Simulation summary

Calculations on Ti$_2$CrRu [Fm$\bar{3}$m, cubic] with TM yield a volume of 14 Å³/atom.
Calculations on AlYZn$_2$ [Fm$\bar{3}$m, cubic] with HSE06 yield a volume of 18 Å³/atom.
With HSE06, we obtain for Zn2InSb2 [I4/mmm] a volume of 25 Å³/atom.
Calculations on NbPd$_2$ [Immm, orthorhombic] with r²SCAN yield a volume of 16 Å³/atom.
Calculations on ZnTe (zinc telluride) [P6$_3$/mmc, hexagonal] with HSE06 (remark: doubtful: it relaxed to a cell whose proportions differ from the given one's by over 8%) yield a volume of 31 Å³/atom. As measured, ZnTe (F-43m) has a volume of 28.22 Å³/atom (diffraction).
Calculations on Hf$_2$TiCr$_3$C$_2$ [P3m1, trigonal] with PET-OMat-S (machine-learned potential) yield a volume of 13 Å³/atom.
Calculations on Ce$_2$AgAuSi$_2$ [P3m1, trigonal] (under uniaxial strain of -1.5% in the [1$\bar{1}$00] direction) with PET-OMat-S (machine-learned potential) yield a volume of 22 Å³/atom.
Calculations on güggenite (MgCu$_2$O$_3$) with PET-MAD-S 1.6 (machine-learned potential) yield a volume of 10 Å³/atom. Experimentally, it has a volume of 9.94 Å³/atom (diffraction).
Calculations on CrGa$_{12}$ [Im$\bar{3}$, cubic] with r²SCAN (remark: doubtful) yield a volume of 17 Å³/atom.
Calculations on Sr$_3$Ir$_7$Cu$_2$ [R$\bar{3}$m, rhombohedral] (under 2.5 GPa) with HSE12s yield a volume of 17 Å³/atom.
Calculations on Ba$_2$YAgO$_4$ [P4/mmm, tetragonal] (under 5 GPa) with rSCAN yield a volume of 19 Å³/atom.
With r²SCAN, we obtain for B8 beryllium selenide a volume of 15 Å³/atom.
With r²SCAN+D3(BJ)-ATM, we obtain for C$_7$H$_{10}$NO$_5$P [P$\bar{1}$, triclinic] a volume of 9 Å³/atom. Experimentally, it has a volume of 9.23 Å³/atom (100 K, diffraction).
Calculations on CdZnSe2 [P3m1] with SevenNet-0 (machine-learned potential) yield a volume of 27 Å³/atom.
With PET-MAD-S 1.6+D3(BJ) (machine-learned potential), we obtain for Ne (neon) [Im$\bar{3}$m, cubic] a volume of 17 Å³/atom.
Calculations on LaNiSn$_2$ [Cmcm, orthorhombic] with r²SCAN yield a volume of 24 Å³/atom.
With r²SCAN, we obtain for PbHg$_2$ZnTe$_4$ [R3m, rhombohedral] a volume of 29 Å³/atom.
Calculations on anhydrous phase B (Mg$_{14}$Si$_5$O$_{24}$) (biaxial ε$_∥$ = +1%, (001) plane) with AM05 yield a volume of 10 Å³/atom. In the lab, unstrained Mg14Si5O24 (Pbam) shows a volume of 9.72 Å³/atom (diffraction).
With PBEsol, we obtain for NiAuCu$_3$In [P$\bar{6}$m2, hexagonal] a volume of 14 Å³/atom.
With vdW-DF2, we obtain for ZnTiF$_6$ (zinc hexafluorotitanate) [Fm$\bar{3}$m, cubic] (under 8 GPa) a volume of 14 Å³/atom.
Calculations on Ga$_3$AlP$_2$As$_2$ [Fmm2, orthorhombic] (biaxial ε$_∥$ = +0.5%, (100) plane) with r²SCAN yield a volume of 22 Å³/atom.
Calculations on Zr$_2$GeP$_3$ [P$\bar{4}$m2, tetragonal] with PET-MAD-S 1.6 (machine-learned potential) yield a volume of 17 Å³/atom.
With PBEsol, we obtain for Zr2NbVO8F2 [Cm] a volume of 14 Å³/atom.
With HSE06+D3, we obtain for C$_2$H$_6$Cd [P2$_1$/c, monoclinic] (under 2 GPa) a volume of 9 Å³/atom. Experimentally, C2H6Cd (P21/c) at ambient pressure has a volume of 11.16 Å³/atom (150 K, diffraction).